First-principles data

As measured, Mo2B (I4/mcm) has a formation enthalpy of -106.8 kJ/mol (tetragonal). CuAl2-type dimolybdenum boride was studied in PET-OMAD-S (machine-learned potential), where its formation energy equals -0.35 eV/atom.

hexagonal Ta4AuC2As (space group P-6m2, no. 187) ((0001)-plane biaxial strain: +0.8%) was studied in PBEsol, where its calculated band gap equals 0.00 eV.

rhombohedral MnGeTe3 (space group R-3, no. 148) (ferromagnetic order) was studied in rev-vdW-DF2, where its density of states within about 0.4 eV of the Fermi level equals 0.593 states/eV per atom, its spin polarisation near the Fermi level equals 3.41 % and its largest spin moment on one atom equals 3.358 μB.

Within PBEsol, monoclinic Pb4CdSnS6 (space group P2/m, no. 10) is found to have a mean distance from the Pb site to its 6 nearest neighbours of 2.942 Å.

Within rev-vdW-DF2, PbGeO3 (space group Pmmn) is found to have an extinction coefficient at 193 nm of 1.328.

rhombohedral CaZrN2 (space group R-3m, no. 166) was studied in SevenNet-0 (machine-learned potential), where its formation energy equals -1.51 eV/atom.

Within PBEsol, cubic PdAgZnIn (space group F-43m, no. 216) is found to have a density of states within about 0.2 eV of the Fermi level of 0.279 states/eV per atom, a mean Fermi velocity of 12.45 10⁵ m/s, a shear modulus (Hill average) of 20.75 GPa, a Young's modulus (Hill average) of 59.00 GPa, an elastic constant C11 of 132.2 GPa and an elastic constant C12 of 122.9 GPa.

Within SevenNet-0 (machine-learned potential), trigonal Y3PtZn2 (space group P-3m1, no. 164) (remark: without LO-TO splitting) is found to have a highest zone-center phonon frequency of 155 cm-1.

Within r²SCAN, orthorhombic CaIrIn2 (space group Cmcm, no. 63) (in the SrIrIn2 lattice) is found to have a density of states within about 0.2 eV of the Fermi level of 0.535 states/eV per atom.

Within PBEsol, monoclinic NiAg2CuSn4 (space group C2/m, no. 12) is found to have a formation energy of -0.10 eV/atom.

monoclinic AuZrPO5 (space group C2/c, no. 15) was studied in HSE06, where its calculated smallest direct gap equals 4.092 eV.

kesterite copper zinc germanium sulfide (space group I-4, no. 82) was studied in r²SCAN, where its mean electron effective mass equals 0.18 m_e.

tetragonal Ti6ZnSn (space group P4/mmm, no. 123) (-3% strain applied along the [001] axis) was studied in vdW-DF3-opt1, where its density of states within about 0.4 eV of the Fermi level equals 1.351 states/eV per atom.

Within optPBE-vdW, Au2SnBi (space group Pmma) is found to have a calculated band gap of 0.00 eV.

orthorhombic CaAuIn (space group Pnma, no. 62) (under an applied pressure of 3 GPa) was studied in PBEsol, where its density of states within about 0.4 eV of the Fermi level equals 0.435 states/eV per atom.

trigonal In2PAs (space group P-3m1, no. 164) (P-3m1 ordering, 12% unlike pairs) was studied in r²SCAN, where its formation energy equals -0.06 eV/atom.

Within HSE06, Cs3RbK2As2 (space group P3m1) (on the lattice of Cs3RbK2Sb2) is found to have a calculated band gap of 0.34 eV.

Measurements on unstrained Ba3Sc2Cu2O5S2 (I4/mmm) find a band gap of 3.27 eV (powder, diffuse reflectance). Within HSE06, tetragonal Ba3Sc2Cu2O5S2 (space group I4/mmm, no. 139) ((110)-plane biaxial strain: +0.5%) is found to have a calculated band gap of 2.99 eV.

orthorhombic TiNbMo5 (space group Fmm2, no. 42) (+1% strain applied along the [010] axis) was studied in v2-sregTM, where its density of states within about 0.2 eV of the Fermi level equals 0.834 states/eV per atom.

rhombohedral InGa6N4As3 (space group R3m, no. 160) was studied in PBEsol, where its volume equals 16.4 Å³/atom.

Within HSE06, trigonal Cd5MgSe4Te2 (space group P3m1, no. 156) is found to have a calculated band gap of 1.07 eV.

tetragonal MgCdSe2 (space group P-4m2, no. 115) was studied in PBEsol+D3(BJ), where its calculated smallest direct gap equals 1.615 eV.

Within CHGNet 0.3.0 (machine-learned potential), orthorhombic ZnSiN2 (space group Pna21) (+1.5% shear strain between [001] and [100]) is found to have an energy relative to the unstrained cell of 0.499 meV/atom and a shear stress of 1.001 GPa.

monoclinic C6H6N2O4S (space group Cc, no. 9) (+2.25% shear deformation between [001] and [010]) was studied in HSE06+D3 (remark: doubtful), where its mean electron effective mass equals 4.65 m_e.